Calculated properties

| Crystal | Symmetry | Functional | Theoretical band gap [eV] | observed |
|---|---|---|---|---|
| AgNbO3 | Pmc2_1 | an optimally tuned hybrid with spin-orbit coupling | 4.27 | AgNbO3 (Pbcm): band gap 2.8 eV (polycrystal, UV-vis absorption) |
| Ti3SnO8 | Immm | DD-r2SCANH with spin-orbit coupling | 3.68 | - |